ordered Ga$_{0.5}$Al$_{0.5}$N in P3m1 was studied in HSE06@PBE, where its theoretical lowest direct band-gap energy E$_{dir}$ equals 3.970 eV.

NbS$_{2}$Cl$_{2}$ in C2/m was studied in HSE06 (remark: doubtful: the step to a band edge, which was taken from another method's bands, may not hold here), where its theoretical lowest direct band-gap energy E$_{dir}$ equals 2.337 eV.

Measurements on MgSiN2 (Pna21) find a smallest direct gap of 6.35 eV (film, optical transmittance). Within HSE06@PBE, the (11-20) MgSiN$_{2}$ surface in P3m1 (7.7 Å slab) is found to have a theoretical lowest direct band-gap energy E$_{dir}$ of 3.036 eV.

Measurements on bulk HfO2 (monoclinic, P21/c) find a smallest direct gap of 5.61 eV (powder, 300 K, diffuse reflectance). the (100) ferroelectric orthorhombic HfO$_{2}$ surface (7.8 Å slab) was studied in HSE06@PBE, where its theoretical lowest direct band-gap energy E$_{dir}$ equals 5.945 eV.

Measurements on bulk InN (wurtzite, P63mc) find a band gap of 0.7 eV (298 K, approximate). Within PBE, the (10-10) wurtzite InN surface in P6$_{3}$mc (6.2 Å slab) is found to have a theoretical lowest direct band-gap energy E$_{dir}$ of 0.636 eV.

Within HSE06@PBE, the (11-20) surface of hexagonal Li3P in P63/mmc (6.3 Å film) is found to have a theoretical lowest direct band-gap energy E$_{dir}$ of 1.640 eV.

Within HSE06@PBE, the (10-10) ordered Si$_{0.5}$Sn$_{0.5}$ surface in P6$_{3}$mc (3.7 Å thick hydrogen-passivated film) is found to have a theoretical lowest direct band-gap energy E$_{dir}$ of 2.083 eV.

Measurements on bulk SiC (cubic, F-43m) find a smallest direct gap of 6.0 eV (300 K). the (110) zinc-blende SiC surface (20.1 Å thick hydrogen-passivated film) was studied in LAK, where its theoretical lowest direct band-gap energy E$_{dir}$ equals 2.421 eV.

Within HSE06@PBE, a (010)-oriented Ba6SiGeI4 surface in Fdd2, orthorhombic (3.6 Å thin film) is found to have a theoretical lowest direct band-gap energy E$_{dir}$ of 0.971 eV.

Experimentally, bulk InSe (hexagonal layered) has a smallest direct gap of 1.4 eV. the (001) InSe surface in Pnnm (12.4 Å slab) was studied in LDA, where its theoretical lowest direct band-gap energy E$_{dir}$ equals 1.109 eV.

Experimentally, bulk MoTe2 (P63/mmc) has a smallest direct gap of 1.06 eV (spectroscopic ellipsometry). A 2D slab of 3R-MoTe$_{2}$ (3-layer-thick film) was studied in HSE06@PBE, where its theoretical lowest direct band-gap energy E$_{dir}$ equals 1.448 eV.

Within HSE06@PBE, the (11-20) RbO$_{3}$Cl surface in R3m (9.1 Å slab) is found to have a theoretical lowest direct band-gap energy E$_{dir}$ of 6.658 eV.

Within HSE06, the (11-20) ordered InP$_{0.5}$As$_{0.5}$ surface in R3m (4.3 Å slab) is found to have a theoretical lowest direct band-gap energy E$_{dir}$ of 2.364 eV.

Within HSE06@PBE, the (11-20) surface of Ga2AlP3 in P3m1 (5.7 Å film) is found to have a theoretical lowest direct band-gap energy E$_{dir}$ of 1.320 eV.

Within HSE06@PBE, a (010)-oriented surface of In2GaAlAs4 (indium gallium aluminum arsenide) in Cm, monoclinic (10.5 Å thin film) is found to have a theoretical lowest direct band-gap energy E$_{dir}$ of 1.407 eV.

Within HSE06@PBE, Bi2Sb2SeTe5 in Pm is found to have a theoretical lowest direct band-gap energy E$_{dir}$ of 0.443 eV.

A thin film exposing the (100) face of ordered Hf$_{0.5}$Ti$_{0.5}$O$_{2}$ (around 12 Å in thickness, indices relative to the ordered structure's axes, outermost O exchanged for Se) was studied in PBE, where its theoretical lowest direct band-gap energy E$_{dir}$ equals 1.306 eV.

GeSi$_{5}$ in P3m1 was studied in HSE06@PBE, where its theoretical lowest direct band-gap energy E$_{dir}$ equals 2.097 eV.

As measured, bulk GeBi2Te4 (R-3m) has an optical gap of 0.23 eV (298 K). A sheet of GeBi2Te4 in R-3m (1 layer) was studied in HSE06, where its theoretical lowest direct band-gap energy E$_{dir}$ equals 1.510 eV.

Within PBEsol0, the (100) tetragonal ZrOS surface in P4/nmm (3.6 Å slab) is found to have a theoretical lowest direct band-gap energy E$_{dir}$ of 3.978 eV.

the (11-20) GaInPAs surface in R3m (6.1 Å slab) was studied in PBE, where its theoretical lowest direct band-gap energy E$_{dir}$ equals 0.596 eV.

Within HSE06@PBE, a 2D slab of SnPbBr$_{4}$ in C2/m (2-layer-thick film) is found to have a theoretical lowest direct band-gap energy E$_{dir}$ of 3.221 eV.

Within HSE06@PBE, CdZnTe2 in P3m1 is found to have a theoretical lowest direct band-gap energy E$_{dir}$ of 1.340 eV.

Experiment gives bulk GaN (F-43m) a band gap of 3.28 eV. The (110) surface of zinc-blende GaN in F-43m (8.0 Å film) was studied in HSE06@PBE, where its theoretical lowest direct band-gap energy E$_{dir}$ equals 2.646 eV.

the (100) ScYN$_{2}$ surface in P4/nmm (8.4 Å slab) was studied in HSE06, where its theoretical lowest direct band-gap energy E$_{dir}$ equals 0.775 eV.

The (11-20) surface of Cd2SeTe in P3m1 (6.8 Å film) was studied in HSE06@PBE, where its theoretical lowest direct band-gap energy E$_{dir}$ equals 2.318 eV.

Experimentally, bulk Na3Sb (α, P63/mmc) has a band gap of 1.1 eV. Within PBE+D3(BJ), the (0001) hexagonal Na$_{3}$Sb surface (4.8 Å slab) is found to have a theoretical lowest direct band-gap energy E$_{dir}$ of 0.651 eV.

Zn$_{2}$BeS$_{3}$ in P3m1 was studied in LDA, where its theoretical lowest direct band-gap energy E$_{dir}$ equals 2.562 eV.

Experiment gives WSSe (alloy, P63/mmc) an optical gap of 1.77 eV (1 layer, micro-photoluminescence peak). Within r2SCAN+D3(BJ), a 2D slab of 2H-WSSe (3-layer-thick film) is found to have a theoretical lowest direct band-gap energy E$_{dir}$ of 0.584 eV.

Sn$_{2}$GeSeTe$_{2}$ in P3m1 was studied in HSEsol, where its theoretical lowest direct band-gap energy E$_{dir}$ equals 0.605 eV.

Within PBE, the (010) SnHfO$_{4}$ surface in Cmmm (10.2 Å slab) is found to have a theoretical lowest direct band-gap energy E$_{dir}$ of 1.277 eV.

The (001) surface of marcasite FeTe2 in Pnnm (7.7 Å film) was studied in r²SCAN (remark: doubtful: the gap is so narrow that the bands may be crossed or inverted), where its theoretical lowest direct band-gap energy E$_{dir}$ equals 0.051 eV.